According to r²SCAN, HfSe2 in P21/c (-2% biaxial strain in the (100) plane) has a volume of 22.7 Å³/atom.
At the GGA-PBEsol level, NbWO5 in Pmc2_1 shows a volume of 17.4 Å³/atom.
According to GGA-PBEsol, PtNi5Ge2Si4 in Pm ((010) plane strained biaxially by +1.5%) has a volume of 12.5 Å³/atom.
At the r²SCAN level, Zr2TiNiSi4 in Pm (-2% strain applied along the [010] axis) shows a volume of 15.3 Å³/atom.
According to MS2, Ti2NbMoSi4 in Pmm2 has a volume of 14.9 Å³/atom.
According to GGA-PBE, InAlP2 in R3m has a volume of 23.5 Å³/atom.
According to r²SCAN, Pt6GaPb in P4/mmm has a volume of 16.1 Å³/atom.
At the r²SCAN level, CsTlCl3 in Fm-3m ((001) plane strained biaxially by -1%) shows a volume of 34.2 Å³/atom.
At the rev-vdW-DF2 level, NbReTe4 in P-6m2 shows a volume of 25.9 Å³/atom.
At the PET-OMat-S (machine-learned potential) level, IrNi5Cu2Al8 in Cmmm (-1.2% strain applied along the [100] axis) shows a volume of 12.5 Å³/atom.
At the GFN1-xTB (tight binding) level, Ga3AlP4 in Amm2 ((001) plane strained biaxially by -0.75%) shows a volume of 22.0 Å³/atom.
At the SevenNet-l3i5+D3(BJ) (machine-learned potential) level, TiSiO4 in Cmmm shows a volume of 9.2 Å³/atom.
At the r²SCAN level, Hf3Zr2N5 in R-3m (-1% strain applied along the [1-100] axis) shows a volume of 11.7 Å³/atom.
At the PET-OMAD-S+D3(BJ) (machine-learned potential) level, Ge3Si3N8 in Cc ((010) plane strained biaxially by +1%) shows a volume of 11.4 Å³/atom.
According to PET-OMat-S (machine-learned potential), Fe2IrPd in P4/mmm has a volume of 13.5 Å³/atom.
At the GGA-PBE level, CdZnSn2O6 in R3 shows a volume of 12.7 Å³/atom.
At the MACE-MPA-0 (machine-learned potential) level, Zn2SiO4 phase II (+1.2% strain applied along the [001] axis) shows a volume of 11.9 Å³/atom. Measurements on unstrained Zn2SiO4 (R-3) find a volume of 12.52 Å³/atom (diffraction).
According to GGA-PBEsol, MgTiGeO5 in Amm2 ((010) plane strained biaxially by +2.4%) has a volume of 11.3 Å³/atom.
According to revPBE+D3(BJ), B2 LaHg has a volume of 28.6 Å³/atom. When LaHg (Pm-3m) is measured, the volume is 28.85 Å³/atom (diffraction).
According to GGA-PBEsol, wurtzite BeTe ((0001) plane strained biaxially by -2.25%) has a volume of 21.2 Å³/atom.
At the rVV10 level, W3ReTe8 in P-6m2 (at 1.5 GPa) shows a volume of 25.8 Å³/atom.
According to GGA-PBEsol, berthierite (FeSb2S4) (under an applied pressure of 2 GPa) has a volume of 18.3 Å³/atom. In the lab, FeSb2S4 (Pnma) at ambient pressure shows a volume of 21.65 Å³/atom (diffraction).
At the PW91 level, rock-salt HfN shows a volume of 11.7 Å³/atom. Measurements on it find a volume of 11.53 Å³/atom (diffraction).
According to r2SCAN+rVV10, Sn5Ge3O8 in Cm (under an applied pressure of 1.5 GPa) has a volume of 15.7 Å³/atom.
At the LDA level, SnSiO4 in Cmmm ((001) plane strained biaxially by +1%) shows a volume of 9.7 Å³/atom.
At the LDA level, In2GaP2Bi in P3m1 shows a volume of 26.6 Å³/atom.
At the optB88-vdW level, zinc-blende SiGe shows a volume of 22.2 Å³/atom.
According to GGA-PBEsol, Ge2Sb2SeTe4 in Cm ((010) plane strained biaxially by -3%) has a volume of 27.5 Å³/atom.
According to r²SCAN, B2 PtAl has a volume of 14.4 Å³/atom.
At the BLYP level, SrSnBi2 in I4/mmm (+1.6% strain applied along the [110] axis) (remark: doubtful: it relaxed to a cell whose proportions differ from the given one's by over 8%) shows a volume of 37.8 Å³/atom.
According to PBE+D3(BJ), In2AlGaS6 in R3 has a volume of 19.7 Å³/atom.
According to LDA, TiMoN2 in P4/mmm has a volume of 9.4 Å³/atom.